Computed values

compound, symmetry, system, theory, volume [Å³ per atom], experimental value
ferroelectric LN, "R3c, no. 161", initial symmetry R3c, DFT-PBE, 10.9, "volume 10.62 Å³/atom (300 K, diffraction)"
body-centered cubic tungsten, -, biaxially strained by -3% in the (001) plane, EAM (force field), 15.3, unstrained W (Im-3m): volume 15.85 Å³/atom (diffraction)
2H-tungsten diselenide, -, -, DFT (LDA), 19.5, volume 20.15 Å³/atom (diffraction)
KNbO3, Pm-3m, -2% biaxial strain in the (001) plane, MACE-MPA-0 (machine-learned potential), 12.9, unstrained KNbO3 (P4mm): volume 12.98 Å³/atom (diffraction)
K2 Nb1 O6 Ta1, "Fm-3m, no. 225", -, DFT-PBEsol, 12.7, -
Cu1 F4 Ni1, "Cmmm, no. 65", +3% axial strain in the [100] direction, PET-OMat-S (machine-learned potential), 11.8, -
B1 P2 Sc1, "P-3m1, no. 164", -, PBE+D3(BJ), 13.8, -
Mo1 Re3, "P63/mmc, no. 194", -, DFT-PBE, 15.2, -